DFT results

monoclinic Na$_2$YBiTe$_3$Se (No. 6); HISS; calculated smallest valence-to-conduction band gap at the same k-point 2.489 eV
TlPbI3 (R-3); PET-OMat-S (machine-learned potential); K$_0$ 13 GPa
tetragonal TiHf$_2$CN$_2$ (No. 107); LDA (VWN); average DOS within approximately ±0.2 eV of the Fermi level 0.327 states/eV per atom
tetragonal Cd$_2$SnSe$_4$ (No. 121); r²SCAN; electron effective mass 0.18 m_e
rhombohedral RbK2LaBr6 (R3, No. 146), ε_biax = +1% in the (0001) plane; LDA; volume per atom 37 Å³ per atom
monoclinic Mg$_2$Bi$_2$S$_4$IBr (No. 8); r2SCAN+D3(BJ)-ATM; average electronic part of the relative permittivity 6.684; direction-averaged n(0) 2.585
monoclinic CsInCl$_2$ (No. 15); r²SCAN; mean distance between the chlorine site and the 5 closest atoms 3.278 Å
SrNi2As2 (I4/mmm), +3% biaxial strain in the (100) plane; OFR2; volume per atom 18 Å³ per atom
cubic ruthenium ditelluride (No. 205), at 1 GPa; r²SCAN; volume per atom 22 Å³ per atom [experimental value: RuTe2 (Pa-3) at ambient pressure: volume = 21.75 Å³/atom (diffraction)]
monoclinic In$_2$Al$_2$N$_3$Sb (No. 6), +3% biaxial strain in the (100) plane; PET-OMat-S (machine-learned potential); volume per atom 18 Å³ per atom
tetragonal K$_3$AuI$_2$ (No. 139); PET-MAD-S 1.6 (machine-learned potential); VRH shear modulus G 6.68 GPa; VRH-averaged elastic modulus E 16.91 GPa; single-crystal elastic constant C11 20.81 GPa; single-crystal elastic constant C12 12.68 GPa; single-crystal elastic constant C13 2.61 GPa; single-crystal elastic constant C33 30.87 GPa
tetragonal silver aluminum telluride (No. 115); HSE06; single-crystal elastic constant C13 37.32 GPa; single-crystal elastic constant C33 63.45 GPa; single-crystal elastic constant C44 22.30 GPa; polycrystalline Poisson's ratio ν (Hill average) 0.331; longitudinal acoustic velocity (polycrystalline average) 3.628 km/s; transverse sound velocity v$_t$ of the polycrystalline aggregate 1.825 km/s
trigonal NaIrTe$_2$ (No. 164); PBEsol; volume per atom 25 Å³ per atom
tetragonal Ti$_3$Nb$_2$Au (No. 123); HSE06; calculated band gap 0.0 eV
orthorhombic Hf$_2$SiGe (No. 38); PBEsol; volume per atom 17 Å³ per atom
AgZn2InO4 (I-42m), -1% uniaxial strain along [110]; r2SCANh; calculated band gap 0.9 eV
4H-Ag (P63/mmc), +2.4% uniaxial strain along [11-20]; LDA; average DOS within approximately ±0.2 eV of the Fermi level 0.268 states/eV per atom; mean magnitude of the group velocity on the Fermi surface 13.57 10⁵ m/s; E$_{strain}$ 3.027 meV/atom; axial stress under uniaxial loading (tensile positive) 2.417 GPa
Hf3TiCN3 (Pmmm); HSE06; calculated band gap 0.0 eV
monoclinic Cs$_2$Li$_3$I$_5$ (No. 12), at 6 GPa; r²SCAN (remark: without LO-TO splitting); highest Γ-point phonon frequency 401 1/cm
tetragonal TaWRu$_4$Pt$_2$ (No. 139); optPBE-vdW; K$_0$ 288 GPa
tetragonal CuCd$_2$AlS$_4$ (No. 82); r2SCAN+D4; low-frequency dielectric constant 9
SrTiPt2Ga (I-4m2), -1.5% biaxial strain in the (001) plane; HSE06; volume per atom 20 Å³ per atom
orthorhombic palladium tetrafluoride (No. 43), +2.4% biaxial strain in the (001) plane; LDA; calculated smallest valence-to-conduction band gap at the same k-point 0.804 eV
Cs2CaMgP2 (P-4m2); mTASK; orientationally averaged effective hole mass (harmonic average) 2.304 m_e